Simulation summary

| crystal | space group | system | theory | remark | result | experiment |
|---|---|---|---|---|---|---|
| trigonal VSi$_{3}$C$_{4}$ | No. 156 | lattice parameters set to ZrSi$_{3}$C$_{4}$ values | r2SCAN | - | net magnetization 0.12 μB per atom | - |
| tungsten sulfoselenide | - | two-dimensional crystal, +1.5% uniaxial strain along the shortest lattice vector | LAK | - | hole conductivity effective mass (directional harmonic mean) 0.413 mₑ | - |
| WTaSe2Te2 | P-6m2 | - | vdW-DF-C09 | - | density of states within about 0.2 eV of the Fermi energy 0.544 states/eV per atom | - |
| Sr2CdWO6 | I4/m | on the lattice of Sr2MgWO6 | LDA | - | mean nearest-neighbour distance 2.007 Å; average distance from the Cd site to its 6 nearest neighbors 2.131 Å | - |
| BaSrTa2O6 | Amm2 | at 4 GPa | PBE | - | d$_{max}$ from O to its first coordination shell 2.103 Å; volume change -2.620 % | - |
| ScGa3O6 | R3 | - | PBE | doubtful: it includes the strain energy of another functional's geometry | ΔE$_{f}$ -2.13 eV/atom | - |
| BaAu2Se2 | I4/mmm | - | r2SCAN | doubtful: the gap is so narrow that the bands may be crossed or inverted | theoretical E$_{g}$ (direct) 0.341 eV | - |
| TiNiAs | Pnma | - | PBE | - | V/N 13.9 Å^3/atom | - |
| tetragonal CoIr$_{2}$NiAl$_{4}$ | No. 107 | - | LDA | - | density of states within about 0.2 eV of the Fermi energy 0.381 states/eV per atom | - |
| tetragonal Pb$_{2}$HfSnO$_{6}$ | No. 99 | P4mm ordering, 67% unlike pairs | PBEsol | - | V/N 13.9 Å^3/atom | - |
| cubic PbTiO3 | Pm-3m | - | vdW-DF2 | - | V/N 13.2 Å^3/atom | PbTiO3 (P4mm): volume = 12.67 Å³/atom (158 K, diffraction) |
| cubic Mo$_{6}$Fe$_{4}$Ni$_{2}$C | No. 227 | - | PBE | - | net magnetization 0.46 μB per atom | - |
| monoclinic SnWO$_{5}$ | No. 6 | applied [100]–[010] shear of +3.6% | LDA | doubtful: the cells may differ in a second way, such as a distortion that only some of them made, so their differences needn't come from the stated change | hole conductivity effective mass (directional harmonic mean) 2.215 mₑ | - |
| hexagonal RuNiGe | No. 194 | - | PBEsol | - | ΔE$_{f}$ -0.12 eV/atom | - |
| B4 magnesium selenide | - | - | PBE+D3(BJ) | - | static dielectric constant 7.0 | - |
| monoclinic Ti$_{2}$IrPtSi$_{4}$ | No. 6 | +1.5% biaxial strain parallel to (100) | PBE | - | theoretical energy gap 0.00 eV | - |
| Ruddlesden-Popper Sr$_{2}$MoO$_{4}$ | - | -1.5% biaxial strain parallel to (001) | vdW-DF | - | density of states within about 0.2 eV of the Fermi energy 0.291 states/eV per atom | - |
| orthorhombic N1 Na1 Ni1 O4 | Pnma | - | PBE+U | - | largest single-site spin moment (m$_{max}$) 1.770 μB | - |
| orthorhombic TaNbO$_{5}$ | No. 38 | - | HSE06 | doubtful: it includes the strain energy of another functional's geometry | ΔE relative to the P2/m configuration -1.039 meV per atom | - |
| Bi2O2Te | I4/mmm | - | PET-MAD-S 1.6 (machine-learned potential) | without LO-TO splitting | maximum zone-center phonon frequency (no LO-TO splitting) 393 cm^-1 | - |
| hexagonal LiY$_{4}$Cr$_{3}$Sn$_{4}$ | No. 186 | - | PBE | - | lattice parameter a 9.482 Å; unit-cell parameter c 7.195 Å | - |
| monoclinic Ta$_{3}$S$_{4}$ | No. 12 | - | PBE | - | lattice parameter a 13.58 Å; unit-cell edge length b 3.244 Å; unit-cell parameter c 6.078 Å; ρ 9.092 g cm⁻³; mean nearest-neighbour distance 2.482 Å; ∠(a, c) of the conventional cell 113.8 degrees | - |
| wurtzite AlN | P63mc | - | PBE | - | lattice parameter a 3.132 Å; unit-cell parameter c 5.024 Å; ρ 3.189 g cm⁻³; mean nearest-neighbour distance 1.904 Å | a = 3.111, c = 4.978 Å (wurtzite, bulk macrocrystals), density = 3.26 g/cm³ (point group 6mm) |
| Ti2PtSe2Te4 | P3m1 | - | rev-vdW-DF2 | - | V/N 25.1 Å^3/atom | - |